{"compound": "monoclinic VCoPb2O6", "space_group": "#12", "method": "PBE+U", "formation energy per atom [eV atom⁻¹]": -1.68}
{"compound": "orthorhombic MoW2Si6", "space_group": "#21", "system": "uniaxial strain ∥ [100]: +4.5%", "method": "PBEsol", "first-shell Mo bond distance (max.) [Å]": 2.721, "mean strain normal to the load axis [%]": -0.777}
{"compound": "monoclinic MnCrP2S6", "space_group": "#5", "system": "(001) plane strained biaxially by +1.5%", "method": "rev-vdW-DF2", "first-shell P bond distance (max.) [Å]": 2.197, "(001) out-of-plane strain [%]": -0.806}
{"compound": "MnFeNi6", "space_group": "P4/mmm", "system": "+1% biaxial strain in the (001) plane", "method": "MACE-MPA-0 (machine-learned potential)", "E(ε) − E(0) [meV atom⁻¹]": 1.817, "mean biaxial stress (tension positive) [GPa]": 2.518}
{"compound": "monoclinic AlGa2YN4", "space_group": "#10", "method": "GW (G0W0 from PBEsol)", "calculated band gap [eV]": 1.90}
{"compound": "α-Ge3N4", "method": "r2SCAN", "low-frequency dielectric constant": 9.2, "experiment": "Ge3N4 (amorphous): static permittivity = 8 (CVD film)"}
{"compound": "GeBi2Te4", "system": "two-dimensional crystal, ε_biax = +1% in plane", "method": "PBE", "ionization potential [eV]": 5.20}
{"compound": "Ba2FeNbO6", "space_group": "P4/mmm", "system": "+1% uniaxial strain along [100]", "method": "CHGNet 0.3.0 (machine-learned potential)", "remark": "not the ground state", "E(ε) − E(0) [meV atom⁻¹]": 0.832, "σ_uniaxial (tensile > 0) [GPa]": 1.823}
{"compound": "Ga2AlSb3S9", "system": "two-dimensional crystal", "method": "PBEsol", "calculated band gap [eV]": 0.86}
{"compound": "K2O6BrCl", "space_group": "R3m", "method": "PBEsol", "calculated band gap [eV]": 4.32}
{"compound": "BiSbS3", "system": "two-dimensional crystal", "method": "PBEsol", "calculated E_g (direct) [eV]": 1.165}
{"compound": "monoclinic FeCo3", "space_group": "#12", "method": "WC", "net magnetic moment μ [μB/atom]": 1.79}
{"compound": "orthorhombic AuNi3", "space_group": "#44", "system": "(010) plane strained biaxially by +0.5%", "method": "EAM (force field)", "mean atomic volume [A^3/atom]": 12.6}
{"compound": "C15 Fe2Sc", "method": "SevenNet-l3i5 (machine-learned potential)", "mean atomic volume [A^3/atom]": 14.1, "experiment": "volume = 14.53 Å³/atom (diffraction)"}
{"compound": "tetragonal TeBr2", "space_group": "#136", "method": "rev-vdW-DF2", "directionally averaged hole effective mass (harmonic mean) [mₑ]": 0.577}
{"compound": "hexagonal Pt9Fe", "space_group": "#187", "method": "PBE", "calculated band gap [eV]": 0.00}
{"compound": "CaC2-type BaO2", "system": "(110) plane strained biaxially by +1%", "method": "PBE", "low-frequency dielectric constant": 20.0, "experiment": "unstrained BaO2 (C11, I4/mmm): static permittivity = 10.7 (at 2 MHz)"}
{"compound": "MgTa11Si8", "space_group": "P4/m", "method": "PET-OMat-S (machine-learned potential)", "mean atomic volume [A^3/atom]": 15.9}
{"compound": "trigonal GeBi2Sb2Te7", "space_group": "#164", "method": "LDA", "remark": "doubtful: it includes the strain energy of another functional's geometry", "formation energy per atom [eV atom⁻¹]": -0.13}
{"compound": "L12 FePd3", "system": "(001) plane strained biaxially by +2.4%", "method": "PBE", "N(E) within ~0.2 eV of E_F [states/eV per atom]": 0.933, "average band velocity magnitude at E_F [10⁵ m/s]": 2.963, "spin polarization around the Fermi energy [%]": -49.36, "largest atomic spin magnetic moment [μB]": 3.305, "E(ε) − E(0) [meV atom⁻¹]": 9.002, "mean biaxial stress (tension positive) [GPa]": 3.759, "experiment": "unstrained FePd3 (Pm-3m): ordered moment = 3 μB (for Fe, atomically ordered, neutron diffraction)"}
{"compound": "tetragonal Co2Fe3V3", "space_group": "#115", "method": "PBEsol", "mean atomic volume [A^3/atom]": 11.3}
{"compound": "orthorhombic CuK2Sb", "space_group": "#63", "method": "PBE0", "calculated band gap [eV]": 2.35}
{"compound": "cubic BiTl3Cl6", "space_group": "#225", "method": "r2SCAN", "electron effective mass [mₑ]": 0.69}
{"compound": "orthorhombic Nb3TaN4", "space_group": "#65", "method": "r2SCAN+rVV10", "N(E) within ~0.2 eV of E_F [states/eV per atom]": 0.449}